Computed values

[r²SCAN+rVV10] Sr₂IrPtN₂ (Pmmm, no. 47): formation energy from the elements = -0.82 eV per atom
[PBEsol] TiNi₄Ga (F4̄3m, no. 216): directionally averaged bare plasma frequency = 3.002 eV, direction-averaged resistivity scaling figure of merit (ρ_0λ) = 13.76 10⁻¹⁶ Ω m², VRH Poisson's ratio = 0.319, polycrystalline longitudinal elastic wave velocity v_l = 6.109 km/s, aggregate shear-wave velocity V_S = 3.148 km/s, θ_D from the mean sound velocity = 460.4 K
[optB86b-vdW] α-elemental tantalum, (111) biaxial strain, ε = -1%: average volume per atom = 17.8 Å³ per atom; vs observed: unstrained Ta (Im-3m): volume 18.06 Å³/atom (diffraction)
[r²SCAN] Cd₂Ge₂AsP₃ (C2, no. 5): average distance between P and its 4 nearest neighbours = 2.455 Å, average distance between As and its 4 nearest neighbours = 2.534 Å
[HSE06] Mg6TiO8 (Fm-3m), +1.5% uniaxial strain along [001], other dimensions held: computed direct band gap = 5.575 eV, energy difference ΔE with respect to the unstrained lattice = 1.702 meV/atom, uniaxial stress (+ tensile, − compressive) = 3.556 GPa
[B3PW91] MgGeBi₂ (I4̄2d, no. 122): average volume per atom = 34.5 Å³ per atom
[r²SCAN] BaCaGe₄Se₁₀ (P1, no. 1): formation energy from the elements = -0.74 eV per atom
[DSH] NaAsS₂ (C2/c, no. 15): computed direct band gap = 2.179 eV; vs observed: NaAsS2 (P21/c): band gap 2.23 eV
[PBEsol+DMFT] Zr₂Nb₄C₃ (P3̄m1, no. 164): highest long-lived on-site d-electron moment in the paramagnetic (PM) phase = 0.104 μB, largest instantaneous d-shell magnetic moment = 1.698 μB, quasi-particle mass in units of the bare band mass = 1.053
[r²SCAN] AuCu (Pmmn, no. 59) (remark: without LO-TO splitting): highest-frequency Γ mode without LO–TO splitting = 205 cm-1
[PBEsol] MgSc₂HfN₄ (P2/m, no. 10): formation energy from the elements = -1.79 eV per atom
[r²SCAN] Cr₂MoRh₉ (P3̄m1, no. 164): formation energy from the elements = -0.18 eV per atom